First-principles data

| Compound | Symmetry | Case | Method | Volume [Å³/atom] | measured |
|---|---|---|---|---|---|
| ZnGePAs | R3m | at p = 1 GPa | OFR2 | 20.8 | - |
| Zr3Sc2Zn | P4/mmm | - | r2SCAN+SOC | 22.0 | - |
| BeZnSTe | R3m | +1.6% uniaxial strain along [0001] | LDA | 20.4 | - |
| Ta2Ru | I4/mmm | - | HSE06 | 16.4 | - |
| InAl5AsSb5 | P3m1 | +3% isotropic strain within the (11-20) plane | r2SCAN | 30.6 | - |
| Ti3TaAl2C2 | P3m1 | - | r2SCAN | 13.9 | - |
| AlN | P42/mnm | - | PBEsol | 10.9 | AlN (P63mc): volume = 10.43 Å³/atom (diffraction) |
| ordered Mg0.5Zn0.5KH2F | I4/mmm | - | r2SCAN+D4 | 12.3 | - |